* L12 Pd₃Y in Pm-3m: revPBE+D3 atomic volume 16.5 Å^3/atom [expt.: volume 16.83 Å³/atom (diffraction)]